ClF3NaSb (Pbca, No. 61) / DFT-r2SCAN / volume 18.0 Å³ per atom
AgAlP2Se6 (C2, No. 5) / r²SCAN+rVV10 / volume 23.6 Å³ per atom
Ag2Al2STe3 (C2, No. 5) / HSE06+D3 / volume 26.8 Å³ per atom
FeHg7As8P8 (P1) / r²SCAN+rVV10 / volume 23.2 Å³ per atom
La2Pt6Al (R-3m) / DFT-r2SCAN / volume 19.1 Å³ per atom
Sc4In2C (I4/mmm) / DFT-r2SCAN / volume 21.5 Å³ per atom
Ca7Ce8CuH48Re8 (R3m, No. 160) / DFT-r2SCAN / volume 10.9 Å³ per atom
O5SiV2 (Fddd, No. 70) / DFT-r2SCAN / volume 11.2 Å³ per atom
Mg(ClO4)2 (P21/c) / r²SCAN+rVV10 / volume 12.5 Å³ per atom [measured: volume = 12.82 Å³/atom (296 K, diffraction)]
ScPtCu2 (I4/mmm) / DFT-r2SCAN / volume 14.4 Å³ per atom
BiO24Pb7Zr8 (P1, No. 1) / B3LYP / volume 15.1 Å³ per atom
O56Pt15SbSc16 (R-3m, No. 166) / DFT-r2SCAN / volume 11.0 Å³ per atom
HgC4N2H4Br2 (C2/m) / r²SCAN+D4 / volume 14.3 Å³ per atom [measured: volume = 14.24 Å³/atom (100 K, diffraction)]
IrLa2O6 (P21/c, No. 14) / DFT-r2SCAN / volume 14.7 Å³ per atom
C3Ti2V2 (C2/m, No. 12) / r²SCAN+rVV10 / volume 10.7 Å³ per atom
Cu72InSi23 (P-6m2, No. 187), no spin / DFT-r2SCAN / volume 11.7 Å³ per atom